Calculated properties

At the r2SCAN + spin-orbit coupling level, AuRb6Br3Cl2 (C2/m) shows a r2SCAN-calculated gap including spin-orbit effects of 3.77 eV.
At the r2SCAN + spin-orbit coupling level, Cs3BiBr6 (P42/m) shows a r2SCAN-calculated gap including spin-orbit effects of 2.80 eV.
At the r2SCAN + spin-orbit coupling level, C16H12Cd3N2O16 (P-1) shows a r2SCAN-calculated gap including spin-orbit effects of 2.93 eV.
At the r2SCAN + spin-orbit coupling level, AuBiOTe (P4/nmm) shows a r2SCAN-calculated gap including spin-orbit effects of 0.12 eV.
According to r2SCAN + spin-orbit coupling, KAgSc2Br8 (P2/m) has a r2SCAN-calculated gap including spin-orbit effects of 2.15 eV.
At the r2SCAN + spin-orbit coupling level, Ca3SbAs (Pmmn) shows a r2SCAN-calculated gap including spin-orbit effects of 1.00 eV.
According to r2SCAN + spin-orbit coupling, xenotime-type lanthanum phosphate has a r2SCAN-calculated gap including spin-orbit effects of 5.49 eV. Experimentally, LaPO4 (P21/c) has an optical gap of 8.0 eV (host exciton creation energy near 10 K).
At the r2SCAN + spin-orbit coupling level, ZnPO3F (P-1) shows a r2SCAN-calculated gap including spin-orbit effects of 4.84 eV.